Calculated properties

SevenNet-0 (machine-learned potential) run on As2In3P (P3m1) finished: atomic volume = 28.4 A^3/atom
PET-MAD-S 1.6 (machine-learned potential) run on CsRbSCl6 (I-4m2) finished: atomic volume = 28.9 A^3/atom
DFT (LDA) run on MoSeTe (P6_3mc), -1.6% biaxial strain in the (0001) plane finished: atomic volume = 21.1 A^3/atom
DFT-PBE run on Ge2HfLi2Sr (P-62m), -1.2% uniaxial strain along [11-20] finished: atomic volume = 20.4 A^3/atom
PET-OMAD-S+D3(BJ) (machine-learned potential) run on CaCdF4 (P4/mmm), -1.6% biaxial strain in the (100) plane finished: atomic volume = 12.7 A^3/atom
DFT-PBE run on O6SiSnZn2 (R3) finished: atomic volume = 10.2 A^3/atom
CHGNet 0.3.0 (machine-learned potential) run on hcp Ru (P63/mmc) finished: atomic volume = 14.0 A^3/atom; vs measured: volume = 13.57 Å³/atom (diffraction)
PET-OMat-S (machine-learned potential) run on PW (P-6m2) finished: atomic volume = 14.6 A^3/atom; vs measured: PW (Pnma): volume = 14.39 Å³/atom (diffraction)
DFT-PBEsol run on As4In5P (Cm), -1.5% biaxial strain in the (001) plane finished: atomic volume = 27.2 A^3/atom
DFT (LDA) run on Sc2InGaN4 (Cmmm) finished: atomic volume = 10.9 A^3/atom
PET-OMat-S (machine-learned potential) run on HfO4Ti (P4/mmm) finished: atomic volume = 10.2 A^3/atom
PET-OMAD-S (machine-learned potential) run on CoNiSi2 (P2_1), -3% uniaxial strain along [100] finished: atomic volume = 10.7 A^3/atom
DFT-PBE run on Bi2O2Te (I4/mmm) finished: atomic volume = 21.2 A^3/atom
vdW-DF-C09 run on Pb7C3Ge4 (R3m) finished: atomic volume = 26.5 A^3/atom
PBE+U run on Cu10GdP4 (C2/m) finished: atomic volume = 14.0 A^3/atom
DFT (LDA) run on PtW (Pmma) finished: atomic volume = 14.8 A^3/atom
DFT (r2SCAN) run on AlCu4In3O8 (P2/m), -0.5% uniaxial strain along [001] finished: atomic volume = 12.7 A^3/atom
DFT-PBEsol run on CoFe (Pm-3m) (remark: doubtful) finished: atomic volume = 10.2 A^3/atom; vs measured: volume = 11.66 Å³/atom (diffraction)
SevenNet-l3i5 (machine-learned potential) run on Ag3NO4 (P-43n) finished: atomic volume = 13.1 A^3/atom
WC run on CdCuO2 (R3m), +0.5% uniaxial strain along [0001] finished: atomic volume = 13.5 A^3/atom
MACE-MPA-0 (machine-learned potential) run on tetragonal O2Zr, -2.4% biaxial strain in the (001) plane finished: atomic volume = 11.4 A^3/atom; vs measured: unstrained O2Zr (P42/nmc): volume = 11.13 Å³/atom (diffraction)
SevenNet-l3i5 (machine-learned potential) run on LiNiO6I (P312) finished: atomic volume = 11.6 A^3/atom
MACE-MPA-0+D3(BJ) (machine-learned potential) run on Al5As7Ga2 (C2), C2 order with 48% unlike pairs finished: atomic volume = 22.8 A^3/atom
DFT-PBEsol run on Ba3ReH7 (P63/mmc) finished: atomic volume = 17.8 A^3/atom
DFT-PBEsol run on Ag3AuIn (R3m), +3% biaxial strain in the (0001) plane finished: atomic volume = 18.4 A^3/atom
r2SCAN+D3(BJ) run on CdI8Na6 (Fm-3m) finished: atomic volume = 34.1 A^3/atom
non-SCC DFTB (tight binding) run on β-cristobalite O2Si (Fd-3m), at 4.5 GPa finished: atomic volume = 15.8 A^3/atom; vs measured: O2Si (Fd-3m) at ambient pressure: volume = 15.04 Å³/atom (diffraction)
PBE+D3(BJ) run on InS (P-6m2) finished: atomic volume = 26.2 A^3/atom; vs measured: InS (Pnnm): volume = 23.29 Å³/atom (diffraction)
rev-vdW-DF2 run on 6R-I2Pb (R-3m) finished: atomic volume = 42.7 A^3/atom; vs measured: volume = 41.84 Å³/atom (diffraction)
DFT (r2SCAN) run on hexagonal Ag2O (P-3m1) finished: atomic volume = 14.2 A^3/atom; vs measured: Ag2O (Pn-3m): volume = 17.98 Å³/atom (diffraction)
EAM (force field) run on Fe8MoW3 (P3m1), +1% biaxial strain in the (10-10) plane finished: atomic volume = 13.0 A^3/atom
DFT-PBE run on NiCuAl2 (P-6m2) finished: atomic volume = 13.2 A^3/atom